Computed values

monoclinic Ge2SeTe (#11) was studied in r2SCAN+rVV10 (remark: doubtful: the gap is so narrow that the bands may be inverted), where its hole conductivity effective mass (directional harmonic mean) equals 0.118 m0.
The (0001) face of corundum V2O3 (#167) (9.5 Å thin film) was studied in GGA-PBEsol, where its mean nearest-neighbor separation equals 1.877 Å, its separation of the film's two opposite outermost atomic planes equals 8.292 Å and its closest atom–atom distance equals 1.768 Å.
Within r²SCAN, tetragonal Cu2BaSe2 (#139) is found to have a theoretical max. energy gap near EF of 0.729 eV and a theoretical energy gap between occupied and unoccupied states of 0.729 eV. Measurements on Cu2BaSe2 (Pnma) find a band gap of 1.8 eV (powder, 295 K, diffuse reflectance).
monoclinic GaAlFe2F10 (#12) was studied in PBE+D2, where its largest atomic spin magnetic moment equals 3.321 μ_B.
Within PBE+D3(BJ), monoclinic HfCl4 (#13) is found to have a formation energy of -2.0 eV/atom. Experiment gives it a formation enthalpy of -237 kcal/mol (298 K).
Within GGA-PBE, a sheet of Ga8TeSe3S4 (remark: doubtful: the cell and its end members may not have kept one structure) is found to have a mixing enthalpy ΔH_mix with respect to Ga2SeS and Ga2TeS in the same 2D structure of -0.454 meV/atom.
Within PBE+D3(BJ), a free-standing 2D crystal of rhombohedral BiSbSeTe2 (#160) (N = 2 layers) (remark: doubtful) is found to have an electron affinity χ of 4.1 eV.
ZrTe (P-6m2) was studied in DFT-LDA, where its electronic density of states near the Fermi level (within about 0.4 eV) equals 0.298 states/eV per atom, its Hill-averaged shear modulus GH equals 64.62 GPa, its isotropic Young's modulus in the Voigt–Reuss–Hill (VRH) scheme equals 162.2 GPa, its elastic tensor component C11 equals 150.3 GPa, its elastic tensor component C12 equals 68.21 GPa and its elastic tensor component C13 equals 92.24 GPa.
Within PBE+D3(BJ), a free-standing 2D crystal of rhombohedral MoSeTe (#160) (N = 2 layers) (remark: doubtful) is found to have an electron affinity χ of 4.6 eV.
tetragonal HfSc2SrGe2 (#107) was studied in SevenNet-l3i5 (machine-learned potential), where its elastic tensor component C44 equals 22.25 GPa.
Within r2SCAN+D3(BJ), H2ZnO2 (P-3m1) is found to have a mean atomic volume of 8 Å³/atom. In the lab, H2ZnO2 (P212121) shows a volume of 10.66 Å³/atom (120 K, diffraction).
The (100) surface of IrCo2Pt (I-4m2) (5.5 Å film) was studied in GGA-PBE, where its electronic density of states near the Fermi level (within about 0.2 eV) equals 1.726 states/eV per atom, its degree of spin polarisation around EF equals -42.27 % and its largest atomic spin magnetic moment equals 1.892 μ_B.
Within GGA-PBEsol, rock-salt KF is found to have a mean atomic volume of 19 Å³/atom. When KF (Fm-3m) is measured, the volume is 19.11 Å³/atom (diffraction).
Within HSE06@PBE, a free-standing 2D crystal of 1T-HfS2 (#164) (thickness 1 layer) is found to have an electron affinity χ of 4.8 eV.
monoclinic Al2Ga2N3Sb (#6) was studied in r²SCAN, where its electronic density of states near the Fermi level (within about 0.4 eV) equals 0.089 states/eV per atom.
Within WC, the (0001) face of corundum-type Ti2O3 (#167) (9.3 Å thin film) is found to have a surface formation energy of 2.0 J m-2.
The point defect Ga_Sn (site 1 of 3) in orthorhombic Sn3WO8 (#47) (dopant: Ga, 16.7%) was studied in GGA-PBEsol, where its electronic density of states near the Fermi level (within about 0.4 eV) equals 0.300 states/eV per atom.
B2 CoAl was studied in GGA-PBE (remark: doubtful), where its a equals 2.852 Å, its calculated density equals 6.151 g/cm³, its mean nearest-neighbor separation equals 2.470 Å and its Al–neighbour distance averaged over the 8 closest atoms equals 2.470 Å. Experiment gives it a = 2.85 Å (CsCl type) and a density of 6.14 g/cm³ (B2, from lattice parameters).
The (0001) face of hexagonal Y2O3 (#164) (5.9 Å thin film) was studied in GGA-PBE, where its electron affinity χ equals 2.5 eV. Measurements on Y2O3 (Ia-3) find an electron affinity of 1.84 eV.
tetragonal Au2Pd (#139) was studied in DFT-LDA, where its formation energy equals -0.1 eV/atom.
Within vdW-DF-cx, the point defect Bi_Hf in tetragonal HfZrO4 (#119) (sublattice concentration 1/5) is found to have a theoretical max. energy gap near EF of 2.534 eV and a theoretical energy gap between occupied and unoccupied states of 0.188 eV.
Within SevenNet-l3i5 (machine-learned potential), orthorhombic La2OSeS (#31) is found to have a Hill-averaged shear modulus GH of 21.56 GPa, an isotropic Young's modulus in the Voigt–Reuss–Hill (VRH) scheme of 57.79 GPa, a maximum phonon frequency at Γ (simulation cell) of 414.1 1/cm, an enthalpy of mixing ΔH_mix from the Pnma end members La2OS2 and La2OSe2 of -5.546 meV/atom, a Poisson's ratio from the Hill-averaged bulk and shear moduli of 0.340 and a polycrystalline longitudinal sound velocity of 4.019 km s⁻¹.
A sheet of Sn2SSe (P21/m) (2 layers) was studied in GLLB-SC, where its hole conductivity effective mass (directional harmonic mean) equals 0.325 m0.
A thin film exposing the (100) face of NbSiAs (film thickness ~10 Å) was studied in r²SCAN, where its work function equals 4.5 eV.
The neutral point defect V_O (site 1 of 2) in rhombohedral Mg2GeSiO6 (#146) (40 atoms/cell) was studied in GGA-PBEsol, where its mean radial shift ⟨Δr⟩ of the defect's first neighbours (negative if inward) equals -0.015 Å and its maximum change in position of a host atom equals 0.226 Å.
rhombohedral BiSbScFeO6 (#146) was studied in WC, where its theoretical band gap Eg equals 1.1 eV.
Within PBE+D3(BJ), monoclinic TiHf2S6 (#12) is found to have a mean atomic volume of 20 Å³/atom.
tetragonal AlInP2 (#115) was studied in PET-OMat-S+D3(BJ) (machine-learned potential), where its mean atomic volume equals 23 Å³/atom.
The (010) face of monoclinic Al2B2N3P (#8) (5.4 Å thin film) was studied in GGA-PBEsol, where its electron affinity χ equals 3.1 eV.
Within GGA-PBEsol, InGa2AlO6 (R3) is found to have a calculated density of 6.232 g/cm³, a mean nearest-neighbor separation of 1.934 Å, an a of 5.084 Å, a lattice parameter c of 13.47 Å, a Ga–neighbour distance averaged over the 6 closest atoms of 2.011 Å and an In–neighbour distance averaged over the 6 closest atoms of 2.175 Å.
Within GGA-PBEsol, the (001) face of CrB-type CaSi (5.8 Å thin film) is found to have a work function of 3.5 eV.
The neutral point defect V_Sb (6-fold site) in a sheet of Sb2STe2 (35 atoms/cell) was studied in GGA-PBEsol, where its thickness between the outermost atoms equals 7.235 Å, its mean radial shift ⟨Δr⟩ of the defect's first neighbours (negative if inward) equals -0.309 Å and its maximum change in position of a host atom equals 0.518 Å.